cubic La2NiTiO6 (#225) | PET-OMat-S (machine-learned potential) | volume per atom 12 Å³/atom
orthorhombic ZrW2N3 (#71) | PBE (remark: doubtful: it includes the strain energy of another functional's geometry) | formation enthalpy -0.5 eV/atom
cubic lithium bismuthide (#225) | PBE | lowest optical phonon frequency at Γ (imaginary shown as negative) 156.9 1/cm
tetragonal YScN2 (#123), -1.5% uniaxial strain along [100] | PBE (remark: doubtful: so small a gap may close between the k-points) | calculated band gap Eg 0.0 eV
orthorhombic VPt2Si3 (#26) | PET-OMAD-S (machine-learned potential) | volume per atom 14 Å³/atom
cubic LiPtGa2 (#225) | PET-OMAD-S (machine-learned potential) | Voigt–Reuss–Hill shear modulus 21.73 GPa | E_VRH 61.20 GPa | elastic stiffness c11 113.0 GPa | elastic stiffness c12 110.2 GPa | elastic stiffness c44 65.65 GPa | Poisson's ratio (Voigt–Reuss–Hill average) 0.408
tetragonal Si5C3Ge2 (#119), -1.6% biaxial strain in the (001) plane | PBEsol (remark: doubtful) | strain-induced change in total energy 4.440 meV per atom
cubic antiperovskite Na3OCl, +1% biaxial strain in the (111) plane | LDA | orientationally averaged effective hole mass (harmonic average) 1.658 mₑ | strain-induced change in total energy 0.777 meV per atom | mean in-plane normal stress in the tension-positive convention 0.728 GPa
hexagonal TaN (tantalum nitride) (#189), +2% biaxial strain in the (0001) plane | PET-OMat-S (machine-learned potential) | volume per atom 12 Å³/atom [observed: unstrained TaN (P-62m): volume = 11.34 Å³/atom (diffraction)]
rhombohedral ordered Sc0.6In0.4N (#166) | r2SCAN | lowest optical phonon frequency at Γ (imaginary shown as negative) 85.72 1/cm
monoclinic Lu2TaPO8 (#8) | PBE (remark: doubtful) | formation enthalpy -2.8 eV/atom
rhombohedral CaMnC2O6 (#148) | AM05+U | average electron effective mass 1.36 mₑ
orthorhombic Sc2InGaN4 (#25) | PET-OMAD-S (machine-learned potential) | volume per atom 11 Å³/atom
4H-germanium carbide, -1% biaxial strain in the (0001) plane | r2SCAN | average electron effective mass 0.37 mₑ
monoclinic Mg2C2O3Se3 (#5) | PBE | incompressibility 30 GPa
tetragonal Ta2Nb2CN3 (#123) | PBEsol (remark: doubtful: it includes the strain energy of another functional's geometry) | formation enthalpy -1.1 eV/atom
NbSSe, atomically thin sheet, +2% biaxial strain in its plane | PET-OMat-S (machine-learned potential) | lowest optical phonon frequency at Γ (imaginary shown as negative) 152.5 1/cm
monoclinic ordered Ge1.5Si1.5N4 (#9), +3% biaxial strain in the (001) plane, other dimensions held | PBEsol | calculated smallest valence-to-conduction band gap at the same k-point 2.495 eV
tetragonal HfO2 (hafnium oxide) (#137) | PBE | lowest optical phonon frequency at Γ (imaginary shown as negative) 55.93 1/cm
rhombohedral Na2NbBiO6 (#148) | PBEsol | average electron effective mass 0.52 mₑ
trigonal GeBi3SbSe7 (#156) | optB88-vdW (remark: doubtful: the gap is so narrow that the bands may be inverted) | orientationally averaged effective hole mass (harmonic average) 0.169 mₑ
monoclinic CoNi3Ge4 (#6), -3% uniaxial strain along [001], other dimensions held | LDA | density of states N(E) averaged over approximately EF ± 0.2 eV 0.323 states/eV per atom
trigonal Y2AuAlTe5 (#156), +2.4% biaxial strain in the (10-10) plane, other dimensions held | rev-vdW-DF2 | average nearest-neighbour interatomic distance 2.882 Å | shortest Y–neighbor distance in the first coordination shell 2.954 Å | maximum first-shell bond length around yttrium 3.250 Å
FeB-type HfSi (Pnma), -2% uniaxial strain along [100] | rev-vdW-DF2 | density of states N(E) averaged over approximately EF ± 0.2 eV 0.214 states/eV per atom | strain-induced change in total energy 4.040 meV per atom | σ_uniaxial (tensile > 0) -3.751 GPa
orthorhombic Hf3Pt2Si3 (#63) | PBE | formation enthalpy -1.0 eV/atom
orthorhombic BeTiCTe (#24) | PBEsol (remark: doubtful: it relaxed to a cell whose proportions differ from the given one's by over 8%) | volume per atom 17 Å³/atom
GeTaCSn (P3m1) | PBEsol | density of states N(E) averaged over approximately EF ± 0.4 eV 0.477 states/eV per atom
rhombohedral Ag3Au3Sn2 (#160) | revPBE | density of states N(E) averaged over approximately EF ± 0.2 eV 0.271 states/eV per atom
monoclinic In2GeSiO7 (#8), -2.25% biaxial strain in the (001) plane, other dimensions held | PBEsol (remark: doubtful) | strain-induced change in total energy 12.10 meV per atom
triclinic LiAuS2 (#2), P-1 order with 46% unlike pairs | PBE | total energy with respect to the C2/c-ordered phase 63.83 meV per atom
monoclinic KLiH2Te2 (#6), -0.8% uniaxial strain along [001] | HSE06@PBE | calculated band gap Eg 3.1 eV
antiperovskite Fe3GaN (#221), no spin | revPBE (remark: doubtful: it includes the strain energy of another functional's geometry) | energy relative to the ferromagnetically initialized state 114.0 meV per Fe atom